Formula & Symmetry & Case & Functional & Remark & Result & experiment \\
\hline
β-AgGaO$_2$ & - & - & DD-r²SCANH with spin-orbit coupling & - & calculated E$_g$ 2.4 eV & band gap = 2.18 eV (β, cristobalite structure) \\
orthorhombic MgSiN$_2$ & Pna2$_1$ & wavelength: 248, thickness: 2000, diameter: 80, bias: 5, gap: HSE06, bands: semilocal, hole mobility: 5 & a photodiode's simulation (drift-diffusion from r²SCAN and HSE06, with an input set by hand) & with an input set by hand & photodiode quantum efficiency (QE) at 248 nm 0.00 %; bandwidth × quantum efficiency 0.00 GHz & - \\
Cu$_2$ZnGeTeS$_3$ & P1 & temperature: 900, bands: hse06, carriers: electrons, doping: 19 & r²SCAN's bands fitted to HSE06's (with spin-orbit coupling) & - & HSE06 band gap of the underlying bands, including spin–orbit coupling 1.47 eV & - \\
WO2F & C2/c & - & r²SCAN+U & - & lowest optic-mode frequency ω$_{opt}$,min 21 cm⁻¹ & - \\
Nd$_3$Rh$_7$Sb$_4$ & C2/m & - & Meep, on r²SCAN & - & wire-grid extinction ratio (ER) at λ = 365 nm 25.7 dB; wire-grid polarizer transmittance at 365 nm 65 % & - \\
La$_3$WO$_6$(BO$_3$) & P6$_3$ & - & Boltzmann equation in the hybrid HSE06 & - & coherence fraction κ$_C$/κ$_L$ at 300 K (HSE06, BTE) 24.59 %; max-to-min anisotropy ratio of the phonon thermal conductivity at 300 K from HSE06 BTE calculations 1.17; lowest principal lattice thermal conductivity κ$_{lat}$ at T = 300 K with the HSE06 hybrid functional 1.69 W/(m K); mean relative phonon linewidth at 300 K (BTE, HSE06) 3.12 %; orientationally averaged κ$_{ph}$ at T = 300 K from the BTE with HSE06 force constants 1.78 W/(m K) & - \\
GdCdSn & P6$_3$/mmc & (10$\bar{1}$4) facet & DFT (r2SCAN) & - & work function φ 4.0 eV & - \\
Ni2VAl & Fm-3m & - & DFT (r2SCAN) & - & optical transmission window width above the lowest-energy plasmon 0.00 eV; width of the energy window where the principal components of Re ε differ in sign 0.00 eV; metric chroma (C*) 7; CIE L* 79; color coordinate a* -5; b* value -6 & - \\
U2V2O11 & P21/c & - & strained cells' stresses (r²SCAN) & - & longitudinal modulus C$_L$ as entered in AMSET 69 GPa & - \\
YAl$_3$N$_4$ & Cm & - & DFT (r2SCAN) & - & bulk modulus B 168 GPa & - \\
Ti2CuGe4 & Cmcm & - & DFT (r2SCAN) & - & minimum over directions of the r2SCAN phonon-limited resistivity ρ at 300 K 26.65 μΩ cm & - \\
KGaTe$_2$ & I4/mcm & - & DFT (r2SCAN) & - & bulk modulus B 21 GPa & - \\
CaAg$_3$Ga$_2$ & Cmmm & (001) facet & DFT (r2SCAN) & - & surface energy 1.0 J/m^2 & - \\
NiAl$_2$ & Fm$\bar{3}$m & spin-orbit: if heavy & phonons alone in r²SCAN, at 300 K & - & ρ$_{ph}$(300 K) 5.42 μΩ cm; electronic mean free path ℓ at T = 300 K from r²SCAN, with any spin–orbit coupling correction included 14.2 nm & - \\
Pa$_2$Co$_6$B & Fm$\bar{3}$m & (331) facet & DFT (r2SCAN) & - & work function φ 4.1 eV & - \\
Hf$_2$ZrN$_4$ & Cmcm & - & r²SCAN with independent particles and HSE06's gap, at long wavelengths & - & long-wavelength birefringence in the independent-particle approximation 0.391; independent-particle refractive index in the long-wavelength limit 3.10 & - \\
YMg$_2$Au$_3$ & P$\bar{3}$m1 & (11$\bar{2}$0) facet & DFT (r2SCAN) & - & surface energy 1.1 J/m^2 & - \\
Mo$_5$As$_4$ & I4/m & gap: HSE06, wavelength: 365, period: 100, width: 30, height: 150 & an index that was given by hand & with an index that was given by hand & wire-grid extinction ratio (ER) at λ = 365 nm 35.9 dB; wire-grid polarizer transmittance at 365 nm 66 %; refractive index n of the film at 365 nm 2.80; film extinction coefficient at 365 nm 3.29 & - \\
AuIn$_5$Se$_4$S$_4$ & P$\bar{4}$2m & - & r²SCAN+rVV10 & - & magnetic moment per atom 0.0 μB per atom & - \\
ZrSiO4 & I41/amd & gap: HSE06, wavelength: 589, thickness: 500 & r²SCAN with independent particles and HSE06's gap, at 589 nm & - & refractive index n at 589 nm (below the direct band gap) 1.91; birefringence at 589 nm (if below the direct band gap) 0.059 & - \\
Be$_2$SnSiP$_4$ & I$\bar{4}$ & - & DFT (r2SCAN) & - & E$_{form}$ -0.4 eV atom⁻¹ & - \\
hafnon (HfSiO$_4$) & - & temperature: 300, grain: 1 & DFT (r2SCAN) & - & phonon thermal conductivity along the c axis at 300 K from r2SCAN Boltzmann transport calculations 22.16 W/(m K) & thermal conductivity = 11 W/(m K) (polycrystal, 295 K) \\
SrPtIn & Pnma & - & DFT (r2SCAN) & - & atomic volume 24 Å³/atom & - \\
Sc$_4$ZrO & C2/c & (11$\bar{1}$) facet & DFT (r2SCAN) & - & work function φ 3.2 eV & - \\